Simulation summary

[HSE06 hybrid DFT] orthorhombic CeIrPt (space group Imma): density of states within about 0.2 eV of the Fermi level = 0.777 states/eV per atom
[GGA-PBEsol] monoclinic CuTa2W2 (space group C2/m): density of states within about 0.2 eV of the Fermi level = 0.848 states/eV per atom, shear modulus (Hill average) = 75.57 GPa, Young's modulus (Hill average) = 204.2 GPa, Poisson's ratio (Hill average) = 0.351, longitudinal speed of sound in a polycrystal = 4.446 km/s, transverse speed of sound in a polycrystal = 2.131 km/s
[PBEsol on HSE06 bands with spin–orbit coupling] InP: electron mobility at 300 K (mean over directions) = 3931 cm²/(V s), hole mobility at 300 K (mean over directions) = 164.8 cm²/(V s) [experiment: electron mobility = 4500 cm²/(V s) (6.3e+15 carriers per cm³, 298 K, Hall mobility, n-type), hole mobility = 150 cm²/(V s) (low-field)]
[DFT-LDA] hexagonal AgSiSr (space group P63/mmc), on the lattice of SrCuSi: computed band gap = 0.00 eV
[PET-OMat-S (machine-learned potential)] tetragonal RuSi2Zr2 (space group P4/mbm) (remark: without LO-TO splitting): top optical phonon = 445 cm⁻¹
[PET-OMat-S (machine-learned potential)] orthorhombic Cs2FI3V (space group Immm), +2% uniaxial strain along [010]: volume = 39.2 Å³ per atom
[DFT-LDA] tetragonal BiBrCa4Te2 (space group I4/mmm), at 2 GPa (remark: without LO-TO splitting): top optical phonon = 204 cm⁻¹
[DFT-LDA] wurtzite BAs (space group P63mc): volume = 13.3 Å³ per atom [experiment: BAs (F-43m): volume = 13.63 Å³/atom (diffraction)]
[HSE06 hybrid DFT] trigonal ordered Ba0.5Sr0.5AgZn (space group P-3m1): computed band gap = 0.00 eV
[evGW@r2SCAN] tetragonal BLiMgN2 (space group I-4m2): computed band gap = 5.14 eV
[PET-MAD-S 1.6 (machine-learned potential)] FrCs2I3Cl6 (space group C2/m): volume = 35.7 Å³ per atom
[GGA-PBEsol] Al5AsSb4 (space group R3m) (remark: without LO-TO splitting): top optical phonon = 353 cm⁻¹
[PBEsol+DMFT] rhombohedral C2NbZr (space group R-3m): largest lasting moment of a d shell in the paramagnet = 0.053 μB, largest instantaneous moment of a d shell = 1.645 μB, mass enhancement of the quasiparticles = 1.037
[HSE06 hybrid DFT] rhombohedral Cd4S4SnTe (space group R3m): density of states within about 0.2 eV of the Fermi level = 0.068 states/eV per atom
[r2SCAN meta-GGA] tetragonal CaPZr (space group P4/nmm): density of states within about 0.2 eV of the Fermi level = 0.269 states/eV per atom, Drude plasma energy (mean over directions) = 3.019 eV, Drude plasma energy (in the basal plane) = 3.663 eV, Drude plasma energy (along c) = 0.713 eV, resistivity times mean free path, ρλ (mean over directions) = 30.48 10⁻¹⁶ Ω m², resistivity times mean free path, ρλ (in the basal plane) = 20.75 10⁻¹⁶ Ω m²
[SOGGA] geikielite (MgO3Ti): volume = 10.2 Å³ per atom [experiment: volume = 10.25 Å³/atom (diffraction)]